Calculations on rhombohedral ordered Sn0.25Si0.75 (space group R3m) with PBEsol yield a lattice parameter along the a axis of 4.034 Å, a lattice constant c of 19.86 Å, a volumetric mass density of 3.612 g/cm³, an average nearest-neighbor distance of 2.411 Å, a shortest Si–X distance (X in the first shell) of 2.341 Å and a largest Si–ligand distance in the first coordination shell of 2.596 Å.

Calculations on trigonal Ge5 Sn1 (space group P3m1) (pressurized to 1.5 GPa) with PBE yield a lattice parameter along the a axis of 4.148 Å, a lattice constant c of 10.18 Å, a volumetric mass density of 5.274 g/cm³, an average nearest-neighbor distance of 2.504 Å, a shortest Ge–X distance (X in the first shell) of 2.471 Å and a largest Ge–ligand distance in the first coordination shell of 2.659 Å.

With PBE+U, we obtain for rhombohedral Hf1 Ni2 O6 Sr1 (space group R-3c) a mean atomic volume of 14.1 Å3/atom.

Calculations on hexagonal molybdenum mononitride (MoN) (space group P63/mmc) with PW91 yield a DOS near E_F (about ±0.2 eV) of 0.376 states/eV per atom.

With PBE, we obtain for rock-salt PbTe (space group Fm-3m) a mean atomic volume of 35.3 Å3/atom. When it is measured, the volume is 33.90 Å³/atom (diffraction).

With PBEsol, we obtain for monoclinic Al3 Ga1 In2 N6 (space group Cm) (+1.5% equibiaxial strain in (001)) a calculated electronic band gap of 1.61 eV.

Calculations on orthorhombic Al9 Nb2 Ta1 Ti4 (space group Pmmm) with PET-OMat-S (machine-learned potential) yield a frequency of the lowest Γ-point optical mode (negative values denote imaginary frequencies) of 78.89 cm^-1.

With LDA, we obtain for a free-standing 2D crystal of arsenic (As) (uniaxially strained in-plane by +2%, normal to a shortest lattice vector) a valence band maximum below the vacuum level of 4.20 eV.

Calculations on hexagonal manganese phosphide (MnP) (space group P63/mmc) (in the MnAs lattice) with r2SCAN yield a DOS near E_F (about ±0.2 eV) of 0.491 states/eV per atom, an average v_F of 4.608 10⁵ m/s, a spin polarisation of the electronic states near the Fermi level of 8.68 % and a maximum site-projected spin moment of 3.337 Bohr magnetons. Experimentally, unstrained MnP (Pnma) has an ordered moment of 1.3 μB (for Mn).

With r2SCAN, we obtain for Co3PdFe2 (space group P3m1) a calculated electronic band gap of 0.00 eV.

Calculations on Ga2PCl (space group R-3m) with PET-OMAD-S (machine-learned potential) (remark: without LO-TO splitting) yield a highest phonon wavenumber at q = 0 (without LO–TO splitting) of 272 cm^-1.

Calculations on cubic Hf2 K1 O6 Y1 (space group Fm-3m) with PBE yield a frequency of the lowest Γ-point optical mode (negative values denote imaginary frequencies) of -289.4 cm^-1.

Calculations on orthorhombic zinc metasilicate (ZnSiO3) (space group Imm2) (+1.2% equibiaxial strain in (100)) with PBEsol yield a hole effective mass (harmonic mean over directions) of 0.963 m0, an E(ε) − E(0) of 3.306 meV/atom and an average in-plane stress (σ_xx + σ_yy)/2 (tensile > 0) of 5.345 GPa.

With HSE06@PBE, we obtain for trigonal Al1 In2 N4 Y1 (space group P3m1) ((0001) in-plane biaxial strain of +2.25%, no out-of-plane cell relaxation) a calculated electronic band gap of 1.43 eV.

With HSE06@PBE, we obtain for a sheet of WMoTe4 (+0.5% biaxial strain in its plane) a calculated smallest valence-to-conduction band gap at the same k-point of 1.602 eV.

Calculations on hexagonal titanium diboride (TiB2) (space group P6/mmm) (in the HfB2 lattice) with PBEsol yield an average nearest-neighbor distance of 2.039 Å and an average of the 12 shortest interatomic distances from the Ti site of 2.502 Å.